Computed values

At the r²SCAN level, the (3-2-12) surface of La13Ir3O24 [R-3] shows a work function of 3.68 eV.
According to r²SCAN, the (21-30) surface plane of La2Lu3YMoSb2 [P-6m2] has a surface energy of 0.94 J/m².
According to r²SCAN, K2BiPaO6 [P4/mmm] has a formation energy of -2.34 eV per atom.
According to RPBE, the (0001) surface plane of Ba3Pd2 [P63/mmc] (slab: large) (remark: relaxed again to a volume 9% larger than its try's) has an adsorption energy of Cl by RPBE of -2.68 eV.
According to r2SCAN+rVV10, cubic germanium telluride [Fm-3m] has a computed least direct gap of 0.12 eV.
At the r²SCAN level, epsilon-NiIn [P6/mmm] shows a formation energy of -0.22 eV per atom. As measured, NiIn (P6/mmm) has a formation enthalpy of -47.3 kJ/mol (at 298 K).
At the r²SCAN level, AuSbTe [P213] shows a volume of 26.9 Å³ per atom.
According to r²SCAN, RhAuAl3 [P3m1] has a bulk modulus of 146 GPa.
At the r²SCAN level, RbCuZrS3 [Cmcm] shows a volume of 22.7 Å³ per atom.
According to r²SCAN, the (131) surface of AlIr2O6 [Pbcn] has a work function of 5.84 eV.
At the HSE06 with independent particles, at long wavelengths level, CsBe4P3 [P4/mmm] (wavelength: 589) shows a long-wave refractive index by independent particles on HSE06's bands of 2.71 and a long-wave birefringence by independent particles on HSE06's bands of 0.108.
At the r²SCAN level, Y2HfS5 [C2/c] shows a formation energy of -2.12 eV per atom.